Calculated properties

HSE06@PBE predicts that InGaAl2Sb4 in P-4m2 (+2% uniaxial strain along [110]) has a theoretical energy band gap of 0.81 eV.
r2SCAN+rVV10 gives iron(II) oxide in I-4m2, no. 119 a theoretical energy band gap of 0.00 eV.
PET-MAD-S 1.6 (machine-learned potential) predicts that Hg2NF in R3m, no. 160 has a mean atomic volume of 19.3 A^3/atom.
DFT (PBEsol) predicts that KFeCl3 in Pnma, no. 62 (+1.5% (010) biaxial strain, out-of-plane dimension fixed) has a magnetization M of 0.80 μB per atom.
DFT (PBE) gives a 2D sheet of tantalum disulfide (remark: without LO-TO splitting) a highest phonon wavenumber at q = 0 (without LO–TO splitting) of 365 cm⁻¹.
PW91 gives BaSiCO in P3m1, no. 156 a mean atomic volume of 16.2 A^3/atom.
In experiments on CsF (Fm-3m), the highest zone-centre phonon is 127 cm⁻¹ (film, far-infrared transmission). DFT (PBE) predicts that rock-salt cesium fluoride (biaxial ε∥ = +3%, (001) plane) (remark: without LO-TO splitting) has a highest phonon wavenumber at q = 0 (without LO–TO splitting) of 122 cm⁻¹.
WC predicts that WFe in Cmmm, no. 65 has a N(E) within ~0.4 eV of EF of 0.822 states/eV per atom and a largest local magnetic moment (spin contribution) of 1.858 μB.
PBE+D3(BJ) gives WMo3S8 in Pmm2, no. 25 a theoretical minimum vertical band gap of 1.417 eV.
r2SCAN+D3(BJ) predicts that W3NbS4Te4 in Pm (-2.4% biaxial strain in the (010) plane) has a mean atomic volume of 21.7 A^3/atom.
As measured, Co2Si (Pnma) has a Young's modulus of 150 GPa. DFT (PBE) gives dicobalt silicide in Fm-3m, no. 225 a N(E) within ~0.2 eV of EF of 1.400 states/eV per atom, an average vF of 2.992 10⁵ m/s, an electron spin polarization in an energy window around EF of -41.43 %, a Voigt–Reuss–Hill shear modulus of 45.07 GPa, a Young's modulus (Voigt–Reuss–Hill average) of 125.1 GPa and an elastic stiffness c11 of 280.0 GPa.
DFT (LDA) predicts that LiH2N in I-4, no. 82 has a theoretical minimum vertical band gap of 3.529 eV.
DFT (r2SCAN) predicts that Sc3AlN4 in Pmmm, no. 47 (+1.5% (100) biaxial strain, out-of-plane dimension fixed) (remark: without LO-TO splitting) has a highest phonon wavenumber at q = 0 (without LO–TO splitting) of 682 cm⁻¹.
DFT (PBEsol) gives RbW2O6 in Fm-3m, no. 225 a ΔHf of -2.20 eV per atom.
DFT (PBEsol) predicts that Zr2CN in P4/mmm, no. 123 (external pressure of 8 GPa) has a mean atomic volume of 11.9 A^3/atom.
DFT (PBEsol) predicts that a 2D sheet of bismuth(III) selenide has an average distance from each atom to its closest neighbor of 2.885 angstrom, a thickness d from the bottommost to the topmost atom of 6.986 angstrom, a lattice constant a of 4.107 angstrom and an average distance from the Se site to its first coordination shell of 2.948 angstrom.